DFT results

Within r2SCAN meta-GGA, BeCd3Se2Te2 [No. 25] (remark: without LO-TO splitting) is found to have a highest optical phonon frequency at Γ of 436 1/cm. Mg2STe [R3m] (+3% biaxial strain in the (0001) plane) was studied in DFT (PBEsol) (remark: without LO-TO splitting), where its highest optical phonon frequency at Γ equals 337 1/cm. Within GFN1-xTB (tight binding), rock-salt TiC [Fm-3m] (+1.5% uniaxial strain along [001], other dimensions held) (remark: without LO-TO splitting) is found to have a highest optical phonon frequency at Γ of 378 1/cm. delafossite LaCuO2 [R-3m] (+3% uniaxial strain along [11-20]) was studied in WC (remark: without LO-TO splitting), where its highest optical phonon frequency at Γ equals 641 1/cm. In the lab, unstrained LaCuO2 (3-layer polytype, R-3m) shows a highest zone-centre phonon of 652 cm⁻¹ (powder, Raman).